Simulation summary

Compound	Symmetry	lab value	Method	E_form [eV atom⁻¹]
PdSn4	Ccce	formation enthalpy = -135 kJ/mol, or -0.2798 eV/atom	r2SCAN+rVV10	-0.2
TbNiGe	Pnma	-	DFT (r2SCAN)	-0.8
Bi8Te7	P-3m1	-	r2SCAN+rVV10	-0.2
cadmium indium sulfide	P-3m1	-	HSE06+D3	-0.6
Ca4O5Tl	I4/m	-	r2SCAN+rVV10	-2.7
ThSb2	P4/nmm	-	r2SCAN+rVV10	-0.9
AlGa2InO6	C2/c	-	HSEsol	-2.2
HgPb2Sb2	R-3m	-	vdW-DF3-opt2	0.1
Bi5S7	C2/m	-	DFT (r2SCAN)	-0.3
AcIn2Ir2	P4/nmm	-	r2SCAN+rVV10	-0.5
CaLaMgO6Sb	P21	-	r2SCANh	-2.9
Cs2Pd3S4	Fmmm	-	r2SCAN+rVV10	-0.9